First-principles data

We ran PET-OMAD-S (machine-learned potential) on cesium calcium hydride (CsCaH3) (Pm-3m) (remark: without LO-TO splitting) and found that its highest zone-center phonon frequency is 1055 cm-1.

When B1 Ga1 P2 (P-4m2) is calculated with PET-OMAD-S (machine-learned potential) (remark: without LO-TO splitting), the highest zone-center phonon frequency is 691 cm-1.

When aluminum arsenide (AlAs) is calculated with DFT-LDA (remark: without LO-TO splitting), the highest zone-center phonon frequency is 359 cm-1. Experiment gives AlAs (F-43m) a highest zone-centre phonon of 363 cm⁻¹ (zinc blende, Raman).

We ran DFT (PBEsol) on BaPb2As2 (P-3m1) (remark: without LO-TO splitting) and found that its highest zone-center phonon frequency is 132 cm-1.

We ran MACE-MPA-0 (machine-learned potential) on Mo1 Ru1 Ta1 W1 (F-43m) (remark: without LO-TO splitting) and found that its highest zone-center phonon frequency is 214 cm-1.

We ran DFT (PBEsol) on rock salt tin selenide (remark: without LO-TO splitting) and found that its highest zone-center phonon frequency is 37 cm-1.

When WMoCSi (P3m1) is calculated with DFT (PBEsol) (remark: without LO-TO splitting), the highest zone-center phonon frequency is 616 cm-1.

We ran MACE-MPA-0 (machine-learned potential) on NiAs-type scandium monotelluride (P6_3/mmc) (uniaxially strained by +2.4% along [0001], zero transverse strain) (remark: without LO-TO splitting) and found that its highest zone-center phonon frequency is 161 cm-1.